Calculated properties

Task: estimate the PET-MAD-S 1.6 (machine-learned potential) result for monoclinic Hg3ZnCdSeTe4 in Cm, monoclinic (biaxial ε∥ = +0.8%, (010) plane).
Answer: volume 33.0 Å3/atom

Q: What does WC give for B4 zinc oxide (biaxial ε∥ = +3%, (0001) plane)?
A: The volume is 12.2 Å3/atom.
Experiment gives unstrained ZnO (P63mc) a volume of 11.80 Å³/atom (diffraction).